DFT results

compound  space group  experiment  theory  result
B1 RbBr  -  volume 40.65 Å³/atom (diffraction)  PBE  volume per atom 43.2 Å^3/atom
tetragonal spinel LiZnNbO4  P4322  -  PBE  ΔHf -2.24 eV/atom
Ag2Lu  I4/mmm, no. 139  -  B3LYP  volume per atom 21.5 Å^3/atom
ErBiW2O9  Pnma  -  optB86b-vdW  ΔHf -2.48 eV/atom